{"formula": "Zr2MnNi3", "sg": "P63/mmc", "xc": "GGA-PBE", "a-axis length [angstrom]": 4.974, "c-axis lattice parameter [angstrom]": 8.043}
{"formula": "Nb2WMoSe8", "sg": "Imm2", "case": "+1% biaxial strain in the (010) plane", "xc": "PBE+D3(BJ)", "a-axis length [angstrom]": 3.382, "lattice constant b [angstrom]": 25.16, "c-axis lattice parameter [angstrom]": 5.860, "density [g/cm^3]": 7.309, "mean nearest-neighbor separation [angstrom]": 2.568, "minimum first-shell distance around W [angstrom]": 2.547}
{"formula": "InAlAsN", "sg": "Pmm2", "case": "+1.5% biaxial strain in the (001) plane", "xc": "GGA-PBE", "a-axis length [angstrom]": 3.345, "lattice constant b [angstrom]": 4.102, "c-axis lattice parameter [angstrom]": 5.553, "density [g/cm^3]": 5.028, "mean nearest-neighbor separation [angstrom]": 2.156, "minimum first-shell distance around Al [angstrom]": 1.913}
{"formula": "LiSbSe₂", "sg": "P3m1, #156", "xc": "GGA-PBEsol", "a-axis length [angstrom]": 4.738, "c-axis lattice parameter [angstrom]": 5.769, "density [g/cm^3]": 4.245, "mean nearest-neighbor separation [angstrom]": 2.637}
{"formula": "GeSn", "sg": "P3m1, #156", "xc": "GGA-PBE", "a-axis length [angstrom]": 4.382, "c-axis lattice parameter [angstrom]": 14.48, "density [g/cm^3]": 5.278, "mean nearest-neighbor separation [angstrom]": 2.641}
{"formula": "GeNi₄Si", "sg": "P-6m2, #187", "xc": "GGA-PBEsol", "a-axis length [angstrom]": 3.922, "c-axis lattice parameter [angstrom]": 4.969, "density [g/cm^3]": 8.414, "mean nearest-neighbor separation [angstrom]": 2.324}
{"formula": "GeNi₂Si", "sg": "Pmm2, #25", "xc": "GGA-PBE", "a-axis length [angstrom]": 3.205, "lattice constant b [angstrom]": 3.266, "c-axis lattice parameter [angstrom]": 4.802, "density [g/cm^3]": 7.206, "mean nearest-neighbor separation [angstrom]": 2.368, "minimum first-shell distance around Si [angstrom]": 2.337}
{"formula": "CoIrRu", "sg": "P3m1, #156", "xc": "GGA-PBEsol", "a-axis length [angstrom]": 2.642, "c-axis lattice parameter [angstrom]": 6.326, "density [g/cm^3]": 15.29, "mean nearest-neighbor separation [angstrom]": 2.555, "minimum first-shell distance around Co [angstrom]": 2.536, "distance from cobalt to the furthest atom in its first coordination sphere [angstrom]": 2.642}
{"formula": "O₆Si₂Sn", "sg": "C2, #5", "case": "-2.4% biaxial strain in the (100) plane", "xc": "GGA-PBEsol", "a-axis length [angstrom]": 9.375, "lattice constant b [angstrom]": 4.754, "c-axis lattice parameter [angstrom]": 5.550, "density [g/cm^3]": 3.637, "mean nearest-neighbor separation [angstrom]": 1.660, "minimum first-shell distance around O [angstrom]": 1.620}
{"formula": "AlIn₂N₄Sc", "sg": "Pm, #6", "case": "+3% biaxial strain in the (100) plane", "xc": "GGA-PBEsol", "a-axis length [angstrom]": 5.779, "lattice constant b [angstrom]": 3.486, "c-axis lattice parameter [angstrom]": 6.110, "density [g/cm^3]": 5.165, "mean nearest-neighbor separation [angstrom]": 2.020, "minimum first-shell distance around Al [angstrom]": 1.909}
{"formula": "AsBGaN", "sg": "P-6m2, #187", "xc": "r2SCAN+D3(BJ)", "a-axis length [angstrom]": 3.267, "c-axis lattice parameter [angstrom]": 7.573, "density [g/cm^3]": 4.019, "mean nearest-neighbor separation [angstrom]": 1.886, "minimum first-shell distance around B [angstrom]": 1.886, "distance from boron to the furthest atom in its first coordination sphere [angstrom]": 1.886}
{"formula": "Sr2RuO2S2", "sg": "I4/mmm", "xc": "GGA-PBEsol", "a-axis length [angstrom]": 4.029, "c-axis lattice parameter [angstrom]": 14.66, "density [g/cm^3]": 5.196, "mean nearest-neighbor separation [angstrom]": 2.339, "minimum first-shell distance around Ru [angstrom]": 2.015, "distance from ruthenium to the furthest atom in its first coordination sphere [angstrom]": 2.015}
{"formula": "HfMgO₆SrZr", "sg": "Pmm2, #25", "case": "at 2 GPa", "xc": "GGA-PBEsol", "a-axis length [angstrom]": 5.753, "lattice constant b [angstrom]": 5.758, "c-axis lattice parameter [angstrom]": 4.167, "density [g/cm^3]": 5.746, "mean nearest-neighbor separation [angstrom]": 2.077, "minimum first-shell distance around Mg [angstrom]": 2.076}
{"formula": "Sn3PtSe8", "sg": "P-3m1", "case": "-1% biaxial strain in the (0001) plane", "xc": "rev-vdW-DF2", "a-axis length [angstrom]": 3.809, "c-axis lattice parameter [angstrom]": 23.42, "density [g/cm^3]": 6.676, "mean nearest-neighbor separation [angstrom]": 2.685, "minimum first-shell distance around Se [angstrom]": 2.542, "distance from selenium to the furthest atom in its first coordination sphere [angstrom]": 2.738}
{"formula": "Br₂CdCl₂Hg", "sg": "P2₁/m, #11", "case": "P21/m order with 0% unlike pairs", "xc": "PBE+D3(BJ)", "a-axis length [angstrom]": 6.841, "lattice constant b [angstrom]": 3.970, "c-axis lattice parameter [angstrom]": 12.43, "density [g/cm^3]": 5.426, "mean nearest-neighbor separation [angstrom]": 2.718, "lattice angle β of the conventional cell [deg]": 99.62}
{"formula": "Ba₂CoCuO₆", "sg": "P-3m1, #164", "xc": "GGA-PBEsol", "remark": "doubtful", "a-axis length [angstrom]": 5.621, "c-axis lattice parameter [angstrom]": 4.822, "density [g/cm^3]": 6.207, "mean nearest-neighbor separation [angstrom]": 2.062, "minimum first-shell distance around Co [angstrom]": 1.867, "distance from cobalt to the furthest atom in its first coordination sphere [angstrom]": 1.867}
{"formula": "Al₃Zn₂", "sg": "C2/m, #12", "case": "-1% biaxial strain in the (100) plane", "xc": "GGA-PBEsol", "a-axis length [angstrom]": 9.353, "lattice constant b [angstrom]": 2.776, "c-axis lattice parameter [angstrom]": 6.831, "density [g/cm^3]": 4.565, "mean nearest-neighbor separation [angstrom]": 2.763, "minimum first-shell distance around Al [angstrom]": 2.776}
{"formula": "C₂CaK₂O₆", "sg": "R-3m, #166", "case": "+3% biaxial strain in the (0001) plane", "xc": "r²SCAN", "a-axis length [angstrom]": 5.558, "c-axis lattice parameter [angstrom]": 17.36, "density [g/cm^3]": 2.557, "mean nearest-neighbor separation [angstrom]": 1.679, "minimum first-shell distance around K [angstrom]": 2.879, "distance from potassium to the furthest atom in its first coordination sphere [angstrom]": 3.061, "experimental value": "unstrained C2CaK2O6 (R-3m): a = 5.38, c = 18.12 Å (X-ray diffraction); unstrained C2CaK2O6 (bütschliite, R-3m): density = 2.61 g/cm³ (X-ray density)"}
{"formula": "InO₃Sc", "sg": "C2/m, #12", "case": "at 2.5 GPa", "xc": "GGA-PBEsol", "a-axis length [angstrom]": 11.88, "lattice constant b [angstrom]": 3.198, "c-axis lattice parameter [angstrom]": 6.785, "density [g/cm^3]": 5.564, "mean nearest-neighbor separation [angstrom]": 2.041, "minimum first-shell distance around O [angstrom]": 1.977}
{"formula": "Sc2RuBiO6", "sg": "R3", "case": "-0.75% biaxial strain in the (0001) plane", "xc": "GGA-PBE", "a-axis length [angstrom]": 5.437, "c-axis lattice parameter [angstrom]": 14.90, "density [g/cm^3]": 6.475, "mean nearest-neighbor separation [angstrom]": 2.076, "minimum first-shell distance around Sc [angstrom]": 2.048, "distance from scandium to the furthest atom in its first coordination sphere [angstrom]": 2.273}
{"formula": "SrCoMn3O8", "sg": "R-3m", "xc": "PBE+U", "a-axis length [angstrom]": 5.886, "c-axis lattice parameter [angstrom]": 18.12}
{"formula": "Ba₃Si₄", "sg": "P4₂/mnm, #136", "xc": "GGA-PBEsol", "a-axis length [angstrom]": 8.400, "c-axis lattice parameter [angstrom]": 11.80, "density [g/cm^3]": 4.181, "mean nearest-neighbor separation [angstrom]": 2.812, "minimum first-shell distance around Si [angstrom]": 2.415, "distance from silicon to the furthest atom in its first coordination sphere [angstrom]": 2.435, "experimental value": "a = 8.523, c = 11.832 Å"}
{"formula": "Lu5Co4Ni15C6", "sg": "P6/mmm", "xc": "GGA-PBE", "a-axis length [angstrom]": 4.942, "c-axis lattice parameter [angstrom]": 16.52}
{"formula": "FeMnNi₆", "sg": "P4/mmm, #123", "case": "+0.75% biaxial strain in the (001) plane", "xc": "GGA-PBE", "a-axis length [angstrom]": 3.586, "c-axis lattice parameter [angstrom]": 7.048, "density [g/cm^3]": 8.482, "mean nearest-neighbor separation [angstrom]": 2.503, "minimum first-shell distance around Ni [angstrom]": 2.492, "distance from nickel to the furthest atom in its first coordination sphere [angstrom]": 2.536}